Simulation summary

1. Ag5BiS4 [#36]: LDA (remark: doubtful: it includes the strain energy of another functional's geometry) ΔEf -0.1 eV/atom
2. GaAlAs2 [P3m1]: PBE compression modulus 64 GPa
3. ordered Ta0.5Nb0.5C [#5]: PBEsol mean atomic volume 11 Å³ per atom
4. Cu2SnS3 [#8], Imm2 configuration: HSE06 calculated Eg 0.5 eV
5. BN [P63/mmc], started as NiAs type: rev-vdW-DF2 calculated smallest direct gap 5.116 eV; vs experimental value: BN (hexagonal (h-BN), P63/mmc): smallest direct gap 6.45 eV (film, doped, 300 K, photocurrent excitation spectroscopy)
6. HfZrO4 [Pc], +2.4% uniaxial strain along [010], other dimensions held: PBEsol average distance from each atom to its closest neighbor 2.068 Å, shortest Hf nearest-neighbour distance 2.045 Å, maximum distance from Hf to its first-shell neighbors 2.288 Å
7. pyrochlore La2Ti2O7 [Fd-3m]: CHGNet 0.3.0 (machine-learned potential) mean atomic volume 13 Å³ per atom; vs experimental value: La2Ti2O7 (P21): volume 12.65 Å³/atom (diffraction)
8. InTe, two-dimensional crystal, biaxial strain ε∥ = +2%: r2SCAN+rVV10 valence band maximum below the vacuum level 5.6 eV
9. SnSiO4 [Cmmm]: HSE06@PBE calculated Eg 3.7 eV
10. Y3AlN4 [#6]: r²SCAN transverse wave speed cT in a polycrystalline solid 3.028 km s⁻¹, elastic Debye temperature θD 405.1 K
11. ordered W0.5Mo0.5S2, two-dimensional crystal: PET-OMAD-S (machine-learned potential) lowest zone-center optical phonon frequency (negative if imaginary) 141.8 cm-1
12. CuInSn2P4 [#82], uniaxial [001] strain of -1.2%: PBE mean atomic volume 24 Å³ per atom
13. AgNiAu2 [Pmm2], at 16 GPa: MACE-MPA-0 (machine-learned potential) mean atomic volume 15 Å³ per atom
14. TaRuCoAl [#99]: LDA mean atomic volume 13 Å³ per atom
15. ordered Ge0.4Si0.6 [#12], +1% equibiaxial strain in (001): HSE06@PBE calculated smallest direct gap 1.385 eV
16. MoReS3Se [P3m1], -1.5% biaxial strain in the (0001) plane: PBE+D3(BJ) mean atomic volume 17 Å³ per atom